First-principles data

According to a hybrid's calculation of manganese's light (HSE06 ΔSCF on r2SCAN+U's structure, scaled to measurement), CaSn2F6 in P-1 has an emission energy E_em of Mn²⁺ of 2.363 eV.
At the a hybrid's calculation of manganese's light (HSE06 ΔSCF on r2SCAN+U's structure, scaled to measurement) level, MgSO4 in Pnma shows an emission energy E_em of Mn²⁺ of 1.781 eV.
According to a hybrid's calculation of manganese's light (HSE06 ΔSCF on r2SCAN+U's structure, scaled to measurement), brownmillerite C2A has an emission energy E_em of Mn²⁺ of 1.945 eV.
At the a hybrid's calculation of manganese's light (HSE06 ΔSCF on r2SCAN+U's structure, scaled to measurement) level, BeCaO2 in P3_121, no. 152 shows an emission energy E_em of Mn²⁺ of 2.242 eV.
At the a hybrid's calculation of manganese's light (HSE06 ΔSCF on r2SCAN+U's structure, scaled to measurement) level, CdMgSeS in Pna2_1, no. 33 shows an emission energy E_em of Mn²⁺ of 2.189 eV.
According to a hybrid's calculation of manganese's light (HSE06 ΔSCF on r2SCAN+U's structure, scaled to measurement), Zn3Se2S in Cc, no. 9 has an emission energy E_em of Mn²⁺ of 2.147 eV.
According to a hybrid's calculation of manganese's light (HSE06 ΔSCF on r2SCAN+U's structure, scaled to measurement), CdMg3Se4 in P-43m, no. 215 has an emission energy E_em of Mn²⁺ of 2.21 eV.
At the a hybrid's calculation of manganese's light (HSE06 ΔSCF on r2SCAN+U's structure, scaled to measurement) level, MgCl4 in R-3m, no. 166 shows an emission energy E_em of Mn²⁺ of 1.897 eV.
At the a hybrid's calculation of manganese's light (HSE06 ΔSCF on r2SCAN+U's structure, scaled to measurement) level, Rh2CaO4 in Pnma, no. 62 shows an emission energy E_em of Mn²⁺ of 2.352 eV.
At the a hybrid's calculation of manganese's light (HSE06 ΔSCF on r2SCAN+U's structure, scaled to measurement) level, VMg2BiO6 in Cmcm, no. 63 shows an emission energy E_em of Mn²⁺ of 1.494 eV.
At the a hybrid's calculation of manganese's light (HSE06 ΔSCF on r2SCAN+U's structure, scaled to measurement) level, CdMgS2 in P-4m2, no. 115 shows an emission energy E_em of Mn²⁺ of 2.166 eV.
At the a hybrid's calculation of manganese's light (HSE06 ΔSCF on r2SCAN+U's structure, scaled to measurement) level, SrCa3O4 in Pm-3m shows an emission energy E_em of Mn²⁺ of 2.112 eV.